First-principles data

## CaSiP2 [I-42d]
HSE06 results
volume: 21.6 Å³ per atom

## FeO2H2 [Cc]
r2SCAN+rVV10 results
volume: 7.8 Å³ per atom
experiment: FeO2H2 (Cmcm): volume 7.45 Å³/atom (diffraction)

## NbLi3SiN4 [I-4]
r²SCAN results
volume: 11.3 Å³ per atom

## ThGd2O2N2 [R-3m]
r²SCAN results
volume: 15.5 Å³ per atom

## LuTlOS [R-3m]
r2SCAN+rVV10 results
volume: 20.4 Å³ per atom

## V(OH)2 [C2/m]
r2SCAN+rVV10 results
volume: 8.0 Å³ per atom

## AlNi6Nb [P4/mmm]
r²SCAN results
volume: 11.5 Å³ per atom

## Sc2GeCl2 [R-3m]
rev-vdW-DF2 results
volume: 22.2 Å³ per atom

## InAgS2 [I-4m2]
GGA-PBE results
volume: 42.9 Å³ per atom
experiment: InAgS2 (R-3m): volume 19.76 Å³/atom (diffraction)

## TlNaPo [Pnma]
r2SCAN+rVV10 results
volume: 32.9 Å³ per atom

## InPt2Y [P63/mmc]
r²SCAN results
volume: 20.2 Å³ per atom

## Zn2AuCuTb2 [Pmc21]
GGA-PBE results
volume: 20.0 Å³ per atom

## TaHg2Br6 [P-1]
r2SCAN+rVV10 results
volume: 29.9 Å³ per atom

## LuScB2O6 [P-31c]
GGA-PBE results
volume: 10.9 Å³ per atom

## InPd2La2 [P4/mbm]
GGA-PBE results
volume: 25.2 Å³ per atom

## FeCa3NaO5 [C2/m]
r2SCAN+U results
volume: 12.6 Å³ per atom

## PbSbO2I [Cmcm]
vdW-DF-cx results
volume: 21.4 Å³ per atom

## K2Si2O5 [R3]
r²SCAN results
volume: 14.8 Å³ per atom
experiment: K2Si2O5 (Cc): volume 15.15 Å³/atom (150 K, diffraction)

## ZnPbB2O5 [C2]
r²SCAN results
volume: 12.3 Å³ per atom

## BaLiSb [Amm2]
HSEsol results
volume: 30.5 Å³ per atom
experiment: BaLiSb (P63/mmc): volume 31.22 Å³/atom (293 K, diffraction)

## TaW [Fd-3m]
r²SCAN results
volume: 16.8 Å³ per atom

## AlLiO2 [P63mc]
r2SCAN0 results
volume: 7.9 Å³ per atom
experiment: AlLiO2 (P41212): volume 10.52 Å³/atom (diffraction)

## Co3U [Pm-3m]
r²SCAN results
volume: 13.1 Å³ per atom

## CaEuTe2 [Pnma]
GGA-PBE results
volume: 34.3 Å³ per atom